Computed values

Calculations on BiSb$_3$O$_8$ (C2) (+1% biaxial strain in the (001) plane) with B3LYP yield a computed band gap of 4.12 eV.
Calculations on BiMgTlBr$_6$ (P312) with HSE06 yield a volume per atom of 36.8 Å³ per atom.
With HSE06, we obtain for SnNi$_2$Sb (P$\bar{6}$m2) (+1.2% biaxial strain in the (0001) plane) an electronic DOS in a window of about ±0.2 eV centered on the Fermi energy of 0.371 states/eV per atom and a mean Fermi speed of 8.706 10⁵ m/s.
With AM05, we obtain for Bi$_3$Mg$_4$Cs (P4/mmm) a formation energy per atom of -0.37 eV per atom.
With MVS, we obtain for B20 RuGe (P2$_1$3) (+2.25% biaxial strain in the (111) plane) (remark: doubtful: the gap is so narrow that the bands may be crossed or inverted) a computed lowest direct band-gap energy E$_{dir}$ of 0.236 eV. As measured, unstrained RuGe (B20 cubic, P213) has a band gap of 0.15 eV (ceramic, electrical resistivity).
With HSE06, we obtain for PbGe$_3$ (R$\bar{3}$m) a formation energy per atom of 0.18 eV per atom.
Calculations on RhLuH$_6$ (R$\bar{3}$m) with HSE06 yield a computed lowest direct band-gap energy E$_{dir}$ of 2.960 eV, a directional harmonic mean hole mass ⟨1/m$_h$*⟩⁻¹ of 0.238 mₑ, a shear modulus (VRH average) of 47.40 GPa, a Hill-averaged Young's modulus of 120.0 GPa, a C11 of 175.7 GPa and a C12 of 45.21 GPa.
With PBEsol, we obtain for Mg$_3$Ir$_2$Rh (P4/mmm) (on the lattice of RhNi2Mg3) a frequency of the lowest Γ-point optical mode (negative values denote imaginary frequencies) of 100.6 cm^-1.